RbGaBP2O8(OH) (P21/c): theory against experiment

Volume. Calculations give 12.17 Å³/atom with r2SCAN. In the lab it is 12.10 Å³/atom (295 K, diffraction).